Computed values

## Gd₂CrSiO₈ [I4̄m2]
r²SCAN results
atomic volume: 13 Å^3/atom

## Ru₄GaAl₄Ge [Amm2]
r²SCAN results
density: 7.99 g/cm3
energy above the convex hull of competing phases: 13 meV per atom
cohesive energy (E_coh): 5.25 eV atom⁻¹
electronic density of states at the Fermi level N(E_F): 0.28 per eV per atom

## graphite (C) [P6₃/mmc]
r²SCAN+D4 results
B_0: 162 GPa
expt.: bulk modulus 33.8 GPa (graphite, high-pressure compression)

## Cu2CdSiTe2Se2 [Fmm2]
HSE results
computed E_g (direct): 1.18 eV
computed E_gap with SO coupling: 1.05 eV

## MnCu2P2 [P-3m1], (01-13) surface
r²SCAN results
workfunction: 5.0 eV

## ScHf4Ti2N8 [C2/m], interstitial He
r²SCAN results
difference in total cell magnetic moment (with minus without one interstitial He atom): 0.00 Bohr magnetons

## Ti₉Fe₄Ir₃Bi₂ [Imm2]
r²SCAN results
remark: the magnetic order is undecided
largest site-resolved magnetic moment: 2.90 Bohr magnetons
saturation magnetization: 0.00 T
absolute spin polarisation at the Fermi level: 0.00 %

## Cu₂Ga [P6̄2m]
r²SCAN results
density: 8.67 g/cm3
energy above the convex hull of competing phases: 34 meV per atom
cohesive energy (E_coh): 3.63 eV atom⁻¹
electronic density of states at the Fermi level N(E_F): 0.25 per eV per atom